Calculated properties

| crystal | symmetry | case | method | remark | result | measured |
|---|---|---|---|---|---|---|
| BaPbSr$_2$Hf$_4$O$_{12}$ | I4/mmm, no. 139 | - | DFT (PBE) | - | V/N 14.4 A^3/atom | - |
| Ag-Co-Sn compound Ag$_2$CoSn | P4/nmm, no. 129 | +3.6% shear, axes [001] and [110] | DFT (PBEsol) | - | theoretical bandgap 0.00 eV | - |
| yttrium indium aluminum nitride (YInAlN$_3$) | I4mm, no. 107 | - | SevenNet-0+D3(BJ) (machine-learned potential) | - | formation energy -0.86 eV per atom | - |
| GeSc$_2$Se$_2$Te$_2$ | I-4m2, no. 119 | - | PET-OMat-S (machine-learned potential) | without LO-TO splitting | ω$_{max}$(Γ) 206 cm^-1 | - |
| TiWSi4 | F222 | - | DFT (r2SCAN) | - | theoretical bandgap 0.00 eV | - |
| cobalt nickel fluoride (CoNiF$_4$) | Cmmm, no. 65 | ε$_{biax}$ = +2.4% in the (001) plane | LDA (VWN)+U | - | magnetic moment 0.17 μB per atom | - |
| Li-Pt compound LiPt$_2$ | Fd-3m, no. 227 | - | DFT (r2SCAN) | - | electronic density of states near the Fermi level (within about 0.2 eV) 0.353 states/eV per atom | - |
| palladium telluride (PdTe$_2$) | - | atomically thin sheet, in-plane strain: -1%, biaxial | DFT (r2SCAN) | doubtful | hole effective mass (harmonic mean over directions) 0.369 m₀ | - |
| cuprite Cu$_2$O | - | ε$_{biax}$ = +0.8% in the (110) plane | rigid-ion Morse (force field) | - | min. optical phonon freq. at Γ (imag. as negative) -31.25 cm^-1 | - |
| BaSrHf2O6 | Fm-3m | +1.5% biaxial strain in the (001) plane | DFT (PBEsol) | - | calculated density 7.780 g/cm3; average nearest-neighbor distance ⟨d$_{NN}$⟩ 2.248 Å; smallest first-neighbour distance of strontium 2.936 Å; distance from strontium to the furthest atom in its first coordination sphere 2.967 Å; strain along the (001) plane normal -0.641 % | - |
| B2 NbRu | Pm-3m, no. 221 | keeping the HfRu lattice | revPBE | without LO-TO splitting | ω$_{max}$(Γ) 79 cm^-1 | - |
| strontium hafnium tin oxide (Sr$_3$Hf$_2$SnO$_9$) | P4/mmm, no. 123 | external pressure of 7.5 GPa | DFT (r2SCAN) | - | hole effective mass (harmonic mean over directions) 1.285 m₀ | - |
| tantalum nickel arsenide (TaNi$_4$As$_2$) | P4$_2$/mnm, no. 136 | - | DFT (PBE) | - | theoretical E$_{CBM}$ − E$_{VBM}$ over the mesh k-points only (may exceed the true E$_g$, taken as 0 if below 0.1 eV) 0.00 eV | - |
| ruthenium cobalt silicide (RuCoSi$_4$) | R-3m, no. 166 | - | DFT-LDA | - | electronic density of states near the Fermi level (within about 0.2 eV) 0.341 states/eV per atom | - |
| platinum nickel telluride (PtNiTe$_2$) | R3m, no. 160 | - | optB88-vdW | - | V/N 22.1 A^3/atom | - |
| Zr$_5$Te$_2$Se$_2$ | C2/m, no. 12 | - | DFT (r2SCAN) | doubtful: it includes the strain energy of another functional's geometry | formation energy -1.11 eV per atom | - |
| high quartz (SiO$_2$) | - | - | HSE03 | - | theoretical bandgap 7.23 eV | SiO2 (amorphous): band gap 8.8 eV (photoconductivity threshold taken as the gap) |
| ScGaO3 | P63/mmc | +2.4% biaxial strain in the (11-20) plane | DFT (PBEsol) | - | V/N 11.2 A^3/atom | - |
| GeSi$_2$ | P3m1, no. 156 | uniaxial [0001] strain of +2% | PET-MAD-S 1.6 (machine-learned potential) | - | V/N 21.2 A^3/atom | - |
| GaAsP$_2$Se$_6$ | P2$_1$, no. 4 | (100) in-plane biaxial strain of +2%, no out-of-plane cell relaxation | DFT (PBEsol) | - | average nearest-neighbor distance ⟨d$_{NN}$⟩ 2.292 Å; smallest first-neighbour distance of selenium 2.149 Å; distance from selenium to the furthest atom in its first coordination sphere 2.519 Å | - |
| ordered CoGe$_{0.25}$Si$_{0.75}$ | R3, no. 146 | ε$_{biax}$ = +1.5% in the (0001) plane | DFT (PBEsol) | - | energy relative to the unstrained structure 6.195 meV per atom; average in-plane stress (tensile positive) 5.928 GPa | - |
| ordered Hf$_{0.5}$Ti$_{0.5}$S$_2$ | - | atomically thin sheet | hybrid DFT (HSE06) | - | CBM depth below vacuum 5.37 eV | - |
| strontium bismuth tantalum oxide (Sr$_2$BiTaO$_6$) | Pmm2, no. 25 | external pressure of 6 GPa | DFT (r2SCAN) | doubtful | hole effective mass (harmonic mean over directions) 1.190 m₀ | - |
| Sc-Ni-Sn compound Sc$_2$Ni$_2$Sn | P4/mbm, no. 127 | - | DFT (PBE) | - | lattice parameter along the a axis 7.115 Å; c-axis lattice parameter 3.404 Å; calculated density 6.282 g/cm3; average nearest-neighbor distance ⟨d$_{NN}$⟩ 2.631 Å | a = 7.093, c = 3.38 Å (diffraction) |
| 1T-NbSe$_2$ | P-3m1, no. 164 | - | GFN1-xTB (tight binding) | without LO-TO splitting | ω$_{max}$(Γ) 276 cm^-1 | - |
| ordered CdSe$_{0.5}$Te$_{0.5}$ | P3m1, no. 156 | uniaxial [1-100] strain of -3% | hybrid DFT (HSE06) | - | theoretical direct band gap 0.677 eV | - |
| Ge$_2$SiN$_4$ | Cc, no. 9 | -3% axial strain along [010] at fixed cross-section | DFT (r2SCAN) | doubtful | hole effective mass (harmonic mean over directions) 1.312 m₀ | - |
| hafnium niobium oxide (HfNb$_3$O$_8$) | Immm, no. 71 | ε$_{biax}$ = -3% in the (001) plane | DFT (PBE) | - | lattice parameter along the a axis 5.938 Å; length of lattice vector b 6.658 Å; c-axis lattice parameter 7.067 Å; calculated density 6.956 g/cm3; average nearest-neighbor distance ⟨d$_{NN}$⟩ 2.003 Å; smallest first-neighbour distance of oxygen 1.964 Å | - |
| Ti8C5 | R-3m | - | revPBE | - | formation energy -0.78 eV per atom | - |
| iron nickel oxide (FeNiO$_3$) | R-3, no. 148 | - | PBE+rVV10L | - | magnetic moment 0.00 μB per atom | - |
| Cs$_2$TeCl$_3$I$_3$ | R3m, no. 160 | - | PET-OMat-S (machine-learned potential) | without LO-TO splitting | ω$_{max}$(Γ) 230 cm^-1 | - |
| PbSi$_4$C$_3$Ge$_2$ | I-4m2, no. 119 | - | DFT (PBEsol) | - | formation energy 0.51 eV per atom | - |